Ca6S5Se [C2/m] (-3% [100] uniaxial strain) was studied in vdW-DF3-opt2, where its volume equals 22.7 Å³ per atom.
RhSn2 [I4/mcm] was studied in SevenNet-0 (machine-learned potential), where its volume equals 20.4 Å³ per atom. In experiments on RhSn2 (I4/mcm), the volume is 19.37 Å³/atom (diffraction).
KRbCdSnCl6 [R3] was studied in r2SCAN, where its volume equals 30.0 Å³ per atom.
LiSr2NTe [P4/mmm] was studied in r2SCAN, where its volume equals 23.9 Å³ per atom.
Within r²SCAN+D3(BJ)+SOC, Ca3SbIBr2 [P4/mmm] is found to have a volume of 33.3 Å³ per atom.
Zn2SeTe [P3m1] was studied in LDA, where its volume equals 24.1 Å³ per atom.
Within LDA, MgSnTe2 [R-3m] (at 1.5 GPa) is found to have a volume of 27.6 Å³ per atom.
Fe9ZnCd2 [Cmmm] was studied in PBEsol (remark: doubtful), where its volume equals 12.0 Å³ per atom.